DFT results

Compound & Space group & experiment & Functional & Remark & Result \\
\hline
α-As$_2$Cu$_3$O$_8$ & P2$_1$/c & - & hybrid DFT (HSE06) & - & calculated smallest direct gap 3.90 eV \\
CdZnBe2S4 & Pc & - & r²SCAN+rVV10 & - & calculated smallest direct gap 3.50 eV \\
Ga$_2$In$_4$O$_9$ & Cmcm & - & hybrid DFT (HSE06) & - & calculated smallest direct gap 3.02 eV; calculated E$_g$^SOC 2.94 eV \\
BaYCuTe2Se & Cmcm & - & hybrid DFT (HSE06) & - & calculated smallest direct gap 1.73 eV; calculated E$_g$^SOC 1.06 eV \\
HoP$_5$ & P2$_1$/m & - & hybrid DFT (HSE06) & 4f levels left out & calculated smallest direct gap 1.35 eV \\
RbZr2N3 & P-3m1 & - & hybrid DFT (HSE06) & - & calculated smallest direct gap 3.16 eV; calculated E$_g$^SOC 2.47 eV \\
Cs2Cu3InTe4 & Ibam & - & hybrid DFT (HSE06) & - & calculated smallest direct gap 1.65 eV; calculated E$_g$^SOC 1.30 eV \\
Mg$_2$MnN$_2$ & Ibam & - & hybrid DFT (HSE06) & - & calculated smallest direct gap 1.58 eV \\
BLuO$_5$Si & P2$_1$/c & - & hybrid DFT (HSE06) & - & calculated smallest direct gap 7.11 eV \\
rock-salt CrN & Fm-3m & - & hybrid DFT (HSE06) & - & calculated smallest direct gap 1.87 eV \\
Se$_2$Si & I-43m & Se2Si (phase not stated): band gap 2.4 eV & hybrid DFT (HSE06) & - & calculated smallest direct gap 3.74 eV; calculated E$_g$^SOC 3.61 eV \\
BiLiRa$_2$Se & P6$_3$/mmc & - & hybrid DFT (HSE06) & - & calculated smallest direct gap 1.33 eV; calculated E$_g$^SOC 0.80 eV \\
Be$_2$O$_4$Si & R-3 & band gap 8.5 eV (single crystal, 300 K, estimate from VUV reflection and luminescence excitation spectra), density 3 g/cm³ (phenakite, natural, approximate) & hybrid DFT (HSE06) & - & calculated smallest direct gap 7.97 eV; volumetric mass density 2.97 g/cm³; decomposition energy (negative if stable) -2 meV/atom \\
Ba$_3$O$_{24}$Rb$_2$Si$_4$Te$_4$ & R-3 & - & hybrid DFT (HSE06) & - & calculated smallest direct gap 5.43 eV \\
Al$_2$CeN$_3$ & Cmc2$_1$ & - & hybrid DFT (HSE06) & - & calculated smallest direct gap 2.19 eV; calculated E$_g$^SOC 2.12 eV \\
Al$_2$NaNd$_3$O$_8$ & Amm2 & - & DFT (r2SCAN) & 4f levels left out & calculated smallest direct gap 3.50 eV \\